Calculated properties

orthorhombic GaB7N8 (Imm2, no. 44), at a pressure of 1 GPa
functional: r2SCAN+D4
CBM effective mass: 0.58 m_0

orthorhombic MgY2NiAg (Cmmm, no. 65), (100) biaxial strain, ε∥ = +4.5%, ε⊥ = 0
functional: PET-OMat-S (machine-learned potential)
E_strain: 34.46 meV/atom
avg. in-plane stress (+ = tension): 4.979 GPa

cubic LiCdF3 (Pm-3m, no. 221)
functional: PET-MAD-S 1.6 (machine-learned potential)
B0: 98 GPa

trigonal MnSiSb2 (P3m1, no. 156), (0001) biaxial strain, ε∥ = +3%, ε⊥ = 0
functional: DFT (r2SCAN)
net magnetic moment μ: 1.00 μ_B/atom

2H-aluminum nitride, biaxially strained by -2% in the (0001) plane
functional: DFT (PBEsol)
computed bandgap: 4.45 eV
measured: unstrained AlN (adamantine, P63mc): band gap = 6.2 eV (300 K)

hexagonal Pb3SeTe2 (P-6m2, no. 187), cell parameters taken from Ca3SeTe2
functional: HSE06@PBE
computed bandgap: 0.41 eV

MoAg (Cmmm), +1% biaxial strain in the (100) plane
functional: DFT (PBE)
DOS within ~0.2 eV of EF: 0.715 states/eV per atom
⟨vF⟩: 5.438 10⁵ m/s
E_strain: 0.387 meV/atom
avg. in-plane stress (+ = tension): 0.439 GPa

CsTe2O6 (Fd-3m)
functional: DFT (r2SCAN)
V/N: 15.8 Å³ per atom
measured: volume = 15.27 Å³/atom (233 K, diffraction)